LaAlCO [P63mc] by PET-MAD-S 1.6 (machine-learned potential) -> V/N 15 Å³ per atom
CdSe6Zn5 [No. 156] by hybrid DFT (HSE06) -> calculated smallest valence-to-conduction band gap at the same k-point 1.989 eV [measured: CdSe6Zn5 (alloy, F-43m): band gap = 2.43 eV (295 K, free-exciton photoluminescence)]
Ac4N2Te3 [No. 12] by DFT (r2SCAN) -> V/N 32 Å³ per atom
GeKP [No. 160] by PET-OMAD-S (machine-learned potential) -> lowest zone-centre optic mode frequency (negative when imaginary) 96.79 1/cm
Li4SSe [No. 166] by EV93 -> electron effective mass m* 0.41 m0
Mg4SSe2Te [No. 38] by SevenNet-l3i5 (machine-learned potential) -> bulk modulus B 43 GPa
A15 Mo3Pt [Pm-3n] by hybrid DFT (HSE06) (remark: doubtful: it includes the strain energy of another functional's geometry) -> E_f -0.1 eV atom⁻¹
Cr2MnSe4 [No. 2] by DFT (r2SCAN) (remark: doubtful) -> largest atomic spin magnetic moment 4.392 μB
V3Zn [No. 65] by HSE12s -> V/N 13 Å³ per atom
AgZnZr [No. 129] by r2SCAN+SOC -> V/N 18 Å³ per atom
wurtzite BeS [No. 186] by DFT-LDA -> calculated band-gap energy 3.3 eV [measured: BeS (F-43m): band gap = 5.5 eV]
Ba5SSe4 [No. 71] by DFT (PBEsol) -> V/N 34 Å³ per atom